DFT results

At the r2SCAN meta-GGA level, Cu substituting for Mg (next to 2 S and 2 Te) in Mg3Zn3S2Te4 (P1) (1 in 9) shows a total spin magnetic moment of the cell of 1 μ_B and a largest atomic spin magnetic moment of 0.233 μ_B.
At the HSE03 level, the (100) surface of Zr3FeCu (C2/m) (15.7 Å film) shows a calculated energy band gap of 0.0 eV.
According to rev-vdW-DF2, the (100) surface of PdPb2 (I4/mcm) (10.3 Å film) (remark: doubtful: it includes the strain energy of another functional's geometry) has an E_surf of 0.6 J m⁻².
At the PBEsol+DMFT level, a neutral Ta-on-Zr antisite defect (Ta_Zr) in Co4TaZr (F-43m) (simulation box of 24 atoms) shows a largest local d moment surviving at long times in the paramagnet of 0.353 μ_B and a largest unscreened (instantaneous) d-shell local moment of 1.512 μ_B.
At the r2SCAN meta-GGA level, Cd substituting for Al (site 1 of 2) in InGa3Al2P6 (Pmm2) (1 in 4) shows an a-axis lattice constant of 3.913 Å, a b-axis lattice constant of 3.909 Å, a lattice constant c of 16.88 Å, a ⟨dNN⟩ (dopant site, 4-fold coordination) of 2.530 Å and a ΔV_atom/V_atom of 1.682 %.
According to MACE-MPA-0 (machine-learned potential), CuSiY (P63/mmc) has a volume of 19 Å³ per atom. Experimentally, it has a volume of 18.49 Å³/atom (diffraction).
At the r2SCAN meta-GGA level, Cu2LaLuO5 (Cm) shows a volume of 13 Å³ per atom.
According to DFT (PBEsol), a neutral Al vacancy (V_Al) (site 5 of 7) in Al7As4P3 (R3m) (42-atom host supercell, chemical potentials taken from the elemental phases) has a defect formation enthalpy ΔHf of 4.1 eV.
At the DFT-LDA level, Al2CuNiRu (I4mm) (remark: doubtful: it includes the strain energy of another functional's geometry) shows a ΔEf of -0.5 eV atom⁻¹.
At the r2SCAN+D3(BJ) level, a neutral Se-on-S antisite defect (Se_S) (site 2 of 2) in Mo4S2Se5Te (Pm) (24-atom host supercell, chemical potentials taken from the elemental phases) shows a defect formation enthalpy ΔHf of 0.4 eV.
At the N12 level, the (001) surface plane of Al2O5V (Cmcm) (14.3 Å thick) shows a WF of 5.2 eV.
According to HSE06 hybrid DFT, a neutral S-on-B antisite defect (S_B) in BCuSSe (I212121) (simulation box of 32 atoms) has a calculated largest Eg near the Fermi energy of 1.073 eV and a calculated occupied-unoccupied gap of 0.000 eV.
At the DFT (PBEsol) level, the (110) surface plane of LiTl (Pm-3m) (21.7 Å thick) (remark: doubtful) shows a density of electronic states g(E) within roughly 0.2 eV on either side of the Fermi level of 0.319 states/eV per atom.
At the SCAN+rVV10 level, the (110) surface plane of CsCl-type IrSc (9.0 Å thick) shows a WF of 4.4 eV.
According to DD-r2SCANH, a neutral O vacancy (V_O) (site 2 of 2) in MgMnO8Se2 (I-4m2) (simulation box of 36 atoms) has a calculated largest Eg near the Fermi energy of 4.801 eV, a calculated occupied-unoccupied gap of 4.801 eV, a total spin magnetic moment of the cell of 15 μ_B and a largest atomic spin magnetic moment of 4.653 μ_B.
At the vdW-DF2 level, Mn3Ni2Re3Si8Y4 (I-42m) (remark: doubtful: it includes the strain energy of another functional's geometry) shows a ΔEf of -0.4 eV atom⁻¹.